First-principles data

PtAgF6 [P-31c]
functional: SevenNet-l3i5 (machine-learned potential)
atomic volume: 14.9 Å^3/atom

Si2GeC3 [Cm, monoclinic], -0.8% biaxial strain in the (100) plane
functional: r²SCAN
atomic volume: 10.7 Å^3/atom

Hg2SO4 [P2/c, monoclinic]
functional: r2SCAN+D3(BJ)
atomic volume: 16.6 Å^3/atom
lab value: volume = 16.59 Å³/atom (295 K, diffraction)

HfPdFeGa [I-4m2, tetragonal]
functional: PET-OMat-S (machine-learned potential)
atomic volume: 15.2 Å^3/atom

CaCd5As4 [P-3m1, trigonal]
functional: PET-MAD-S 1.6 (machine-learned potential)
atomic volume: 23.7 Å^3/atom

CsUCuSe3 [Cmcm]
functional: LDA
atomic volume: 26.7 Å^3/atom
lab value: volume = 29.22 Å³/atom (153 K, diffraction)

Ge3Pb5 [Fmm2, orthorhombic]
functional: PET-MAD-S 1.6 (machine-learned potential)
atomic volume: 34.1 Å^3/atom

Ti6Ge2Si [P-62m, hexagonal]
functional: PET-MAD-S 1.6 (machine-learned potential)
atomic volume: 16.1 Å^3/atom

FeN [I4/mmm, tetragonal]
functional: GGA-PBEsol
atomic volume: 8.1 Å^3/atom
lab value: FeN (F-43m): volume = 9.99 Å³/atom (diffraction)

ZrSeTe [C2/m, monoclinic]
functional: r2SCAN+D3(BJ)
atomic volume: 28.5 Å^3/atom

hexagonal MnNiSi
functional: HSE
remark: doubtful
atomic volume: 12.5 Å^3/atom

NbO2 [Fm-3m, cubic]
functional: GGA-PBEsol
atomic volume: 10.1 Å^3/atom
lab value: NbO2 (I41/a): volume = 11.69 Å³/atom (diffraction)

RbSrSb [P63/mmc, hexagonal]
functional: PBEsol+D3
atomic volume: 34.7 Å^3/atom

CaB4O7 [Cmcm, orthorhombic], +1.2% biaxial strain in the (001) plane
functional: r²SCAN
atomic volume: 8.4 Å^3/atom

HgI [I4/mmm], at 2 GPa
functional: rev-vdW-DF2
atomic volume: 32.5 Å^3/atom
lab value: HgI (I4/mmm) at ambient pressure: volume = 35.39 Å³/atom (diffraction)

MgCd3Te4 [P21/m]
functional: MACE-MPA-0 (machine-learned potential)
atomic volume: 29.3 Å^3/atom

Ru7Pt [P-6m2]
functional: MACE-MPA-0 (machine-learned potential)
atomic volume: 14.1 Å^3/atom

IrAlO4 [I41md]
functional: MS-B86bl
atomic volume: 9.9 Å^3/atom

InGa5Te3Se3 [Cm, monoclinic], at 1.5 GPa
functional: PET-OMat-S+D3(BJ) (machine-learned potential)
atomic volume: 26.4 Å^3/atom

NbV3O10 [P1], at 1.5 GPa
functional: HSE
atomic volume: 12.7 Å^3/atom

SbInO3 [Pnma, orthorhombic]
functional: GGA-PBEsol
atomic volume: 13.3 Å^3/atom

PbCdSTe [R3m, rhombohedral], +3% biaxial strain in the (0001) plane
functional: r²SCAN
atomic volume: 28.0 Å^3/atom

GdMgAsO [P4/nmm, tetragonal]
functional: MACE-MPA-0 (machine-learned potential)
atomic volume: 18.9 Å^3/atom

CeZnIn [P63/mmc, hexagonal]
functional: r²SCAN
remark: doubtful: it relaxed to a cell whose proportions differ from the given one's by over 8%
atomic volume: 24.0 Å^3/atom